Computed values

Li$_{2}$TeF$_{6}$ (space group P$\bar{3}$1m)
functional: PBEsol
remark: doubtful
average electron effective mass: 1.37 m_0

Ir$_{4}$Ru$_{5}$ (space group I4/mmm)
functional: PBEsol
calculated density: 17.23 g/cm³
nearest-neighbor distance averaged over all atoms: 2.666 angstrom
cell length a: 8.047 angstrom
unit-cell edge length c: 3.794 angstrom
avg. distance from Ru to its 12 NNs: 2.680 angstrom

FeCo$_{4}$Pd$_{6}$Cu (space group Pmm2)
functional: r2SCAN+rVV10
total magnetic moment per atom: 1.12 μB per atom

orthorhombic MgGeN$_{2}$, tin substitutional on germanium (Sn$_\text{Ge}$), 1 of 8 replaced
functional: SCAN+rVV10
calculated largest energy gap near the Fermi level: 2.926 eV
calculated energy separation between the highest filled and lowest empty states: 2.926 eV
observed: MgGeN2 (Pna21): band gap 4.28 eV (film, optical transmittance)